Q: What does DFT-r2SCAN give for Se at the Te position (Se_Te) in ordered SnS0.5Te0.5 (space group No. 26) (1/8 substitution)?
A: The lattice parameter a is 4.156 Å, the lattice constant b is 4.851 Å, the c lattice constant is 11.77 Å, the ⟨d⟩ from the doped site to its 6 NNs is 3.130 Å and the ΔV_atom/V_atom is -1.141 %.

Task: estimate the vdW-DF3-opt2 result for calcium nitride hydride (Ca2NH) (space group No. 227).
Answer: atomic volume 15.6 A^3/atom
Measurements on it find a volume of 16.28 Å³/atom (293 K, diffraction).

Q: What does AM05 give for Ge at the C position (Ge_C) in Nb4AlSnC2 (space group No. 187) (1/8 substitution)?
A: The near-Fermi-level density of states (DOS, window half-width ≈ 0.4 eV) is 0.491 states/eV per atom.

Q: What does vdW-DF-cx give for a thin (001)-oriented layer of Rh2Ni3 (≈13-Å-thick layer, film plane {110} in the underlying cubic frame, outermost Ni exchanged for Pt) (remark: doubtful)?
A: The work function is 5.35 eV.